Simulation summary

Within PBE+D3, GaBSb2 (space group R3m) (using the InBSb2 cell parameters) (remark: doubtful) is found to have a mean density of states in a window of roughly ±0.2 eV centred on E_F of 0.075 states/eV per atom.
Fe6GeSi (space group P4/mmm) (-2% isotropic strain within the (001) plane) was studied in PBEsol, where its mean density of states in a window of roughly ±0.2 eV centred on E_F equals 0.857 states/eV per atom, its degree of spin polarisation around E_F equals -56.65 %, its maximum site-projected spin moment equals 2.113 μ_B, its strain energy E_s equals 5.071 meV atom⁻¹ and its mean in-plane stress σ_∥ (positive = tensile) equals -3.982 GPa.
marcasite-type NiAs2 ((001) in-plane biaxial strain of +1.6%, no out-of-plane cell relaxation) was studied in LDA+SOC, where its mean density of states in a window of roughly ±0.2 eV centred on E_F equals 0.420 states/eV per atom.
Within LDA, Ge2Ga2Te5 (space group P-3m1) (+2% isotropic strain within the (0001) plane) (remark: doubtful) is found to have a mean density of states in a window of roughly ±0.2 eV centred on E_F of 0.362 states/eV per atom.
Within r²SCAN+rVV10, WRuIr2 (space group Pmm2) is found to have a mean density of states in a window of roughly ±0.2 eV centred on E_F of 0.543 states/eV per atom and a mean Fermi speed of 5.286 10⁵ m/s.
Mg2Pt3Zn (space group R-3m) was studied in LDA, where its mean density of states in a window of roughly ±0.2 eV centred on E_F equals 0.417 states/eV per atom.
Within PBEsol, GaAl (space group R-3m) (-1% isotropic strain within the (0001) plane) is found to have a mean density of states in a window of roughly ±0.2 eV centred on E_F of 0.395 states/eV per atom and a mean Fermi speed of 13.98 10⁵ m/s.
Within PBEsol, CuPt-ordered In2AsSb (space group R3m) (+1% biaxial strain in the (10-10) plane, other dimensions held) (remark: doubtful) is found to have a mean density of states in a window of roughly ±0.2 eV centred on E_F of 0.038 states/eV per atom.
Within PBE, Mo4CoNi (space group R-3m) is found to have a mean density of states in a window of roughly ±0.2 eV centred on E_F of 1.273 states/eV per atom and a degree of spin polarisation around E_F of 0.47 %.
BaSrBi2Sb2 (space group Cm) (on the lattice of BaCaBi2Sb2) was studied in PBE, where its mean density of states in a window of roughly ±0.2 eV centred on E_F equals 0.502 states/eV per atom.
Within revPBE, Pt2SiGe3 (space group Cm) (using the Sn2SiGe3 cell parameters) is found to have a mean density of states in a window of roughly ±0.2 eV centred on E_F of 0.536 states/eV per atom.
Within PBE, rhombohedral Sb (-2.25% strain along the [1-100] axis, no transverse cell relaxation) (remark: doubtful) is found to have a mean density of states in a window of roughly ±0.2 eV centred on E_F of 0.093 states/eV per atom.
HfMoS5 (space group I4mm) was studied in PBE, where its mean density of states in a window of roughly ±0.2 eV centred on E_F equals 0.546 states/eV per atom.
Within PBEsol, BVO4 (space group Cmmm) (at 15 GPa) is found to have a mean density of states in a window of roughly ±0.2 eV centred on E_F of 0.136 states/eV per atom.
PtPdSi2 (space group P21/m) (-1.5% axial strain in the [100] direction) was studied in WC, where its mean density of states in a window of roughly ±0.2 eV centred on E_F equals 0.235 states/eV per atom.
B2 BeNi was studied in RPBE, where its mean density of states in a window of roughly ±0.2 eV centred on E_F equals 0.504 states/eV per atom and its mean Fermi speed equals 4.409 10⁵ m/s.
Ti3C2 MXene (space group P63/mmc) was studied in RPBE (remark: doubtful), where its mean density of states in a window of roughly ±0.2 eV centred on E_F equals 0.286 states/eV per atom.
GeSe2 (space group P-3m1) was studied in LDA, where its mean density of states in a window of roughly ±0.2 eV centred on E_F equals 0.345 states/eV per atom and its mean Fermi speed equals 3.440 10⁵ m/s.
Within rev-vdW-DF2, Ge3SiC2 (space group P3m1) is found to have a mean density of states in a window of roughly ±0.2 eV centred on E_F of 0.297 states/eV per atom.
wurtzite MnN was studied in AM05, where its mean density of states in a window of roughly ±0.2 eV centred on E_F equals 0.807 states/eV per atom, its mean Fermi speed equals 2.752 10⁵ m/s, its degree of spin polarisation around E_F equals -41.07 % and its maximum site-projected spin moment equals 1.179 μ_B. In experiments on MnN (θ, tetragonally distorted rocksalt, I4/mmm), the ordered moment is 3.3 μB (for Mn, 298 K, neutron powder diffraction).
L10 NiCo (space group P4/mmm) was studied in PBEsol, where its mean density of states in a window of roughly ±0.2 eV centred on E_F equals 1.108 states/eV per atom, its mean Fermi speed equals 3.353 10⁵ m/s, its degree of spin polarisation around E_F equals -73.33 % and its maximum site-projected spin moment equals 1.651 μ_B. Experimentally, NiCo (alloy, Fm-3m) has an ordered moment of 1.8 μB (for Co, neutron diffuse scattering).
HfW (space group Pm-3m) (+2.4% isotropic strain within the (110) plane) was studied in LDA (VWN), where its mean density of states in a window of roughly ±0.2 eV centred on E_F equals 1.595 states/eV per atom and its mean Fermi speed equals 4.909 10⁵ m/s.
Within r2SCAN, TaWCSi (space group R3m) ((0001) in-plane biaxial strain of +2%, no out-of-plane cell relaxation) is found to have a mean density of states in a window of roughly ±0.2 eV centred on E_F of 0.704 states/eV per atom and a mean Fermi speed of 4.226 10⁵ m/s.
Pt2SiGe (space group Pmc21) (+0.75% axial strain in the [100] direction) was studied in PBE, where its mean density of states in a window of roughly ±0.2 eV centred on E_F equals 0.245 states/eV per atom, its strain energy E_s equals 0.302 meV atom⁻¹ and its uniaxial stress (tension positive) equals 0.921 GPa.
Within LDA, MgGeSi2As4 (space group I-4) is found to have a mean density of states in a window of roughly ±0.2 eV centred on E_F of 0.239 states/eV per atom.
Cr4SeTe3 (space group P4mm) was studied in rev-vdW-DF2 (remark: not the ground state), where its mean density of states in a window of roughly ±0.2 eV centred on E_F equals 0.802 states/eV per atom, its degree of spin polarisation around E_F equals 46.40 % and its maximum site-projected spin moment equals 0.381 μ_B.
Within PBEsol, MoSiC2 (space group P63mc) (under 5 GPa) is found to have a mean density of states in a window of roughly ±0.2 eV centred on E_F of 0.436 states/eV per atom.
MoVN2 (space group P4/mmm) (under 2.5 GPa) was studied in PBEsol, where its mean density of states in a window of roughly ±0.2 eV centred on E_F equals 0.744 states/eV per atom.
Within PBEsol, NiCu2Zn (space group P4/mmm) ((001) in-plane biaxial strain of +1.6%, no out-of-plane cell relaxation) is found to have a mean density of states in a window of roughly ±0.2 eV centred on E_F of 0.284 states/eV per atom, a mean Fermi speed of 6.617 10⁵ m/s, a strain energy E_s of 6.110 meV atom⁻¹ and a mean in-plane stress σ_∥ (positive = tensile) of 5.340 GPa.
hcp Pt ((0001) in-plane biaxial strain of +4.5%, no out-of-plane cell relaxation) was studied in LAK, where its mean density of states in a window of roughly ±0.2 eV centred on E_F equals 2.236 states/eV per atom, its mean Fermi speed equals 3.122 10⁵ m/s, its strain energy E_s equals 86.02 meV atom⁻¹ and its mean in-plane stress σ_∥ (positive = tensile) equals 16.35 GPa.
hcp Co (space group P63/mmc) was studied in PBE, where its mean density of states in a window of roughly ±0.2 eV centred on E_F equals 0.878 states/eV per atom, its mean Fermi speed equals 3.653 10⁵ m/s, its degree of spin polarisation around E_F equals -64.88 % and its maximum site-projected spin moment equals 1.677 μ_B. Measurements on it find an ordered moment of 1.72 μB (for Co, 0 K, neutron diffraction).
Within LDA, BiS2 (space group P-3m1) is found to have a mean density of states in a window of roughly ±0.2 eV centred on E_F of 0.778 states/eV per atom and a mean Fermi speed of 4.854 10⁵ m/s.